RbKAgAs (Ama2) by r2SCAN+rVV10 -> volume 31 Å³/atom
stannite Cu$_2$CdSnSe$_4$ by DFT-r2SCAN -> volume 25 Å³/atom; vs observed: volume 24.26 Å³/atom (diffraction)
Si$_4$As$_2$S$_{11}$ (Cm) by DFT-r2SCAN -> volume 39 Å³/atom
Y$_6$Ni$_3$Zn (R$\bar{3}$), no spin by r2SCAN+rVV10 -> volume 23 Å³/atom
KCrVF6 (F-43m) by r2SCAN+U -> volume 14 Å³/atom
Zr$_3$V$_4$Ge$_4$ (I4/mmm) by DFT-PBEsol -> volume 16 Å³/atom
NaPtAu$_2$O$_4$ (C2/m) by DFT-r2SCAN -> volume 14 Å³/atom
AlS (R3m) by r2SCAN+rVV10 -> volume 22 Å³/atom
ScNiB$_2$ (Pnma) by DFT-r2SCAN -> volume 10 Å³/atom
Ta2ReN2 (I4/mmm) by DFT-r2SCAN -> volume 11 Å³/atom
NaTcO(PO$_4$) (Pna2$_1$) by DFT-r2SCAN -> volume 13 Å³/atom
Pd$_3$Tl$_4$Pb$_2$ (P6/mmm) by DFT-r2SCAN -> volume 24 Å³/atom
CoC$_4$N$_3$ (C2/m) by r2SCAN+rVV10 -> volume 12 Å³/atom
Rb$_4$Au$_5$ (Pmmm) by DFT-r2SCAN -> volume 32 Å³/atom
TiFeSi (P-62m), no spin by DFT-PBE -> volume 13 Å³/atom; vs observed: TiFeSi (Ima2): volume 13.23 Å³/atom (diffraction)
ScIrAl (P-62m) by DFT-r2SCAN -> volume 17 Å³/atom
BaGeF6 (R-3) by DFT-HSE06 -> volume 18 Å³/atom; vs observed: BaGeF6 (R-3m): volume 13.63 Å³/atom (diffraction)
AgIO$_3$ (P2$_1$2$_1$2$_1$) by DFT-PBEsol -> volume 15 Å³/atom; vs observed: AgIO3 (Pca21): volume 15.94 Å³/atom (diffraction)
Lu$_3$AlO$_6$ (P2$_1$/c) by DFT-HSE06 -> volume 12 Å³/atom
GdScBi (I4/mmm) by DFT-PBE -> volume 28 Å³/atom
BeC$_2$N$_4$H$_2$ (Cc) by DFT-PBE -> volume 14 Å³/atom
LaSeBr (P21/c) by r2SCAN+rVV10 -> volume 32 Å³/atom
LuB$_2$C$_2$ (P4/mbm) by DFT-PBEsol -> volume 9 Å³/atom; vs observed: volume 9.76 Å³/atom (diffraction)
RbFe(SeO$_4$)$_2$ (P321) by r2SCAN+U -> volume 16 Å³/atom